In5AgLa (P4/mmm); isotropic Eliashberg theory in PBEsol; isotropic Migdal–Eliashberg critical temperature 0.6 K
Ti2SiC MAX phase; isotropic Eliashberg theory in r2SCAN; isotropic Migdal–Eliashberg critical temperature 0.3 K
NbSi (Cmcm); isotropic Eliashberg theory in r2SCAN; isotropic Migdal–Eliashberg critical temperature 5.7 K
InV2C (P63/mmc); isotropic Eliashberg theory in r2SCAN; isotropic Migdal–Eliashberg critical temperature 0.1 K
PrPd2Ga3 (P6/mmm); isotropic Eliashberg theory in r2SCAN; isotropic Migdal–Eliashberg critical temperature 1.3 K
Ir3S8 (R-3); isotropic Eliashberg theory in PBEsol; isotropic Migdal–Eliashberg critical temperature 3.2 K
Nb2S (P4/nmm), spin-orbit: if heavy; isotropic Eliashberg theory in r2SCAN; isotropic Migdal–Eliashberg critical temperature 8.0 K
rock-salt ScS (Fm-3m); isotropic Eliashberg theory in r2SCAN; isotropic Migdal–Eliashberg critical temperature 8.2 K [experiment: superconducting temperature 4.8 K (by specific heat, on a polycrystal)]
V4SiC2 (Cmcm); isotropic Eliashberg theory in r2SCAN; isotropic Migdal–Eliashberg critical temperature 0.3 K
Pd3Sc2Y (P4/mmm); isotropic Eliashberg theory in r2SCAN; isotropic Migdal–Eliashberg critical temperature 0.0 K
In4La3Ge (I4/mcm); isotropic Eliashberg theory in r2SCAN; isotropic Migdal–Eliashberg critical temperature 2.7 K
Zr2YN3 (I4/mmm); isotropic Eliashberg theory in r2SCAN; isotropic Migdal–Eliashberg critical temperature 8.2 K